At the BEEF-vdW level, BiSbV2O8 (space group P2) (+4.5% biaxial strain in the (100) plane) shows a volume of 20 Å³ per atom.
According to HSEsol, Co2RhNi3Mg6 (space group Immm) has a density of states within about 0.4 eV of the Fermi level of 0.363 states/eV per atom.
At the HSE level, ZrSi2 (space group Cmcm) (-3% biaxial strain in the (001) plane) shows a density of states within about 0.2 eV of the Fermi level of 0.161 states/eV per atom, an energy relative to the unstrained cell of 26.04 meV/atom and a mean in-plane stress, positive in tension of -8.879 GPa.
At the HSE level, BaCu2P4 (space group I4/mmm) shows a lowest optical phonon at the zone centre (negative if imaginary) of 69.27 cm⁻¹.
At the TASK level, Cd2PbSiPAs3 (space group P1) shows a hole mass (harmonic mean over directions) of 0.134 m_e.
According to GGA-PBEsol, K2SnWO6 (space group Fm-3m) has a mean electron effective mass of 0.33 electron masses.
According to SevenNet-0 (machine-learned potential), SrAl2O4 (space group Pnma) has a bulk modulus of 159 GPa.
At the GGA-PBEsol level, SrNi2Si2N (space group I4/mmm) (+3% uniaxial strain along [100], other dimensions held) shows a density of states within about 0.2 eV of the Fermi level of 0.340 states/eV per atom, an energy relative to the unstrained cell of 6.721 meV/atom and a uniaxial stress, positive in tension of 4.980 GPa.
At the r²SCAN level, MnW3V8 (space group P-4m2) shows a density of 10.04 g/cm³, a mean distance to the nearest neighbour of 2.578 Å, a lattice constant a of 4.901 Å, a lattice constant c of 6.980 Å, a mean distance from W to its 16 nearest neighbours of 2.913 Å and a mean distance from Mn to its 16 nearest neighbours of 2.912 Å.
According to MS2, Ge2SiC (space group P-4m2) has a density of states within about 0.2 eV of the Fermi level of 0.037 states/eV per atom.
At the GGA-PBEsol level, Mg3Mn2HgS6 (space group P3m1) (remark: not the ground state) shows a lowest optical phonon at the zone centre (negative if imaginary) of 24.36 cm⁻¹.
According to PET-OMAD-S (machine-learned potential), W2Ru5Ag (space group Amm2) (remark: without LO-TO splitting) has a highest zone-center phonon frequency of 254 cm⁻¹.
At the HSE level, NaBiTi2O6 (space group Imm2) (remark: doubtful: this method may have relaxed the cell to another structure than the given one) shows a volume of 12 Å³ per atom.
According to RPA@r²SCAN, Ti2GaB3 (space group Imm2) (remark: doubtful: the cell and its end members may not have kept one structure) has an energy of mixing from TiB2 and TiGa2 in the P6/mmm structure of 325.5 meV/atom.
At the WC level, V2MoFe (space group F-43m) shows a net magnetic moment of 0.1 μB per atom.
At the PET-OMat-S (machine-learned potential) level, LaNiO4 (space group P-1) shows a volume of 13 Å³ per atom.
At the GGA-PBEsol level, BaZrAsPO8 (space group Cm) (-2.4% biaxial strain in the (001) plane, other dimensions held) shows a lowest optical phonon at the zone centre (negative if imaginary) of -63.93 cm⁻¹, a mean electronic relative permittivity of 3.292 and a long-wavelength refractive index (mean over directions) of 1.814.
According to SevenNet-0 (machine-learned potential), NbS (space group P-6m2) (+2% biaxial strain in the (10-10) plane) has an energy relative to the unstrained cell of 12.98 meV/atom and a mean in-plane stress, positive in tension of 6.406 GPa.
At the mTASK level, K2TiBr4Cl2 (space group I4/mmm) (remark: doubtful) shows a mean electron effective mass of 3.05 electron masses.
At the r²SCAN level, ZnHfN2 (space group P3m1) (+3% uniaxial strain along [0001]) shows a mean transverse strain of -0.502 %.
At the PBEsol+SOC level, Mn2FeAl3 (space group P4/mmm) (+2.25% shear strain between [001] and [110]) shows a density of states within about 0.2 eV of the Fermi level of 0.756 states/eV per atom, a largest spin moment on one atom of 2.030 μB and a largest orbital moment on one atom, in size of 0.031 μB.
According to r²SCAN, SiGe4C (space group P3m1) (at 4.5 GPa) has a change in volume of -4.415 %.
At the HSE level, V2GaC (space group P63/mmc) (+1.5% biaxial strain in the (0001) plane) shows a lowest optical phonon at the zone centre (negative if imaginary) of 101.9 cm⁻¹.
At the DFT-LDA level, RuRhGa2 (space group P4/mmm) shows a formation energy of -0.6 eV per atom.
According to PET-MAD-S 1.6+D3(BJ) (machine-learned potential), GeO2 (space group Ibam) (at 6 GPa) (remark: without LO-TO splitting) has a highest zone-center phonon frequency of 829 cm⁻¹. When GeO2 (rutile, P42/mnm) at ambient pressure is measured, the highest zone-centre phonon is 870 cm⁻¹ (single crystal, nonpolarized backscattering Raman).
At the HISS+SOC level, Cs4AgI3 (space group Cmmm) (at 8 GPa) shows a volume of 38 Å³ per atom.
At the optB88-vdW level, NbNiPt (space group C2/c) (remark: doubtful: it includes the strain energy of another functional's geometry) shows a formation energy of -0.5 eV per atom.
At the PET-MAD-S 1.6 (machine-learned potential) level, AgHg2InSe4 (space group I-42m) shows a lowest optical phonon at the zone centre (negative if imaginary) of 10.83 cm⁻¹.
According to GGA-PBEsol, ScNaSSe (space group R3m) (remark: doubtful; without LO-TO splitting) has a highest zone-center phonon frequency of 329 cm⁻¹.
At the PET-OMAD-S+D3(BJ) (machine-learned potential) level, AlPS4 (space group I222) (remark: doubtful: it relaxed to a cell whose proportions differ from the given one's by over 8%) shows a formation energy of -0.6 eV per atom.
According to MEAM (force field), Pt7Ni2 (space group P-31m) (+1.6% biaxial strain in the (11-20) plane) (remark: without LO-TO splitting) has a highest zone-center phonon frequency of 186 cm⁻¹.
According to r²SCAN, PdAlF6 (space group C2/m) (remark: doubtful: it includes the strain energy of another functional's geometry) has a formation energy of -2.5 eV per atom.